Simulation summary

Zr18Al18C30Cl (No. 157), spin-restricted by DFT (r2SCAN) → volume 13.4 Å³/atom
delta-tungsten monocarbide, lanthanum dissolved at low concentration by DFT (r2SCAN) → W-site substitutional solution enthalpy of La 6.88 eV, enthalpy of solution of La substituting for W at the solubility limit 7.58 eV, volume change per La atom substituting for W 11.2 Å³, binding energy E_bind of the La–vacancy pair (La on the W sublattice) 2.09 eV
Mn3Fe4 (No. 139), (001) surface plane by BEEF-vdW, on RPBE's structures → O adsorption energy (BEEF-vdW) -1.22 eV
SrPd2Zn3 (No. 191), (11-21) surface plane by DFT (r2SCAN) (remark: on (11−21), with the saddle 0.37 eV below the gas) → energy barrier for dissociating gaseous H2S on the surface (r²SCAN) 0.00 eV
Ta4FeGa (No. 124) by DFT (r2SCAN) → ρ 14.35 g/cc, energy relative to the most stable decomposition products 25 meV atom⁻¹, crystal binding energy relative to isolated atoms 6.72 eV per atom, electronic DOS g(EF) 0.63 per eV per atom
NbCuAl2 (No. 123), (111) surface plane by DFT (r2SCAN) → workfunction 4.53 eV
Sr24Nb15VO64 (No. 160) by hybrid DFT (HSE06) → theoretical band gap 5.61 eV
CdAs2O6 (P-31m) by DFT (r2SCAN) → formation energy per atom -1.40 eV per atom
lanthanum lutetium oxide (No. 62), (100) surface plane by r²SCAN+rVV10 → ionization potential 5.52 eV
Zr2GeSi3 (No. 20) by DFT (r2SCAN) → volume 17.0 Å³/atom
chalcopyrite silver thioaluminate by DFT (r2SCAN) → ρ 3.89 g/cc, crystal binding energy relative to isolated atoms 4.01 eV per atom [experiment: density 3.94 g/cm³ (chalcopyrite)]
NaCaSi4 (No. 160) by DFT (r2SCAN) → theoretical band gap 0.00 eV
CaMg2As2 (No. 164) by r²SCAN+rVV10 → volume 23.1 Å³/atom [experiment: volume 23.26 Å³/atom (diffraction)]
SrCo2Al9 (No. 191), (10-11) surface plane, spin-restricted by DFT (r2SCAN) → specific surface energy 1.49 J m-2
Bi5Ir2O12 (No. 12) by r²SCAN+rVV10 → sulfurization energy using H2S -3.80 eV per H₂S
β-gallium monosulfide by r²SCAN+rVV10 → volume 21.5 Å³/atom [experiment: volume 21.57 Å³/atom (diffraction)]
cotunnite-type SnCl2 (Pnma) by r²SCAN+rVV10 → ρ 4.01 g/cc, energy relative to the most stable decomposition products -238 meV atom⁻¹, crystal binding energy relative to isolated atoms 3.22 eV per atom [experiment: density 3.951 g/cm³, cohesive energy 870.6 kJ/mol, or 3.008 eV per atom (enthalpy of atomisation at 298.15 K)]
L12-ordered NiPd3, (100) surface plane by DFT (r2SCAN) → specific surface energy 1.80 J m-2
CuGaTeS (No. 9) by HSEsol → volume 22.1 Å³/atom
SrBi2Te4 (R-3m) by the study of doping limits (r²SCAN+rVV10, against HSE06's band edges) → upper limit of the Fermi level under n-type doping, measured down from the CBM 0.45 eV, Fermi-level limit for hole doping, measured upward from the top of the valence band 0.59 eV
NiPdSi2 (No. 11), bismuth dissolved at low concentration by DFT-PBEsol → Si-site substitutional solution enthalpy of Bi 1.90 eV, enthalpy of solution of Bi substituting for Si at the solubility limit 1.90 eV, volume change per Bi atom substituting for Si 14.0 Å³
Bi8Se3S9 (P-1) by HSE06+D3 → total magnetic moment per atom 0.00 Bohr magnetons per atom
YAsTe (No. 62) by DFT (r2SCAN) → ρ 6.33 g/cc, energy relative to the most stable decomposition products -13 meV atom⁻¹, crystal binding energy relative to isolated atoms 4.45 eV per atom
β-ThNi2P2, (101) surface plane, spin-restricted by DFT (r2SCAN) → specific surface energy 1.40 J m-2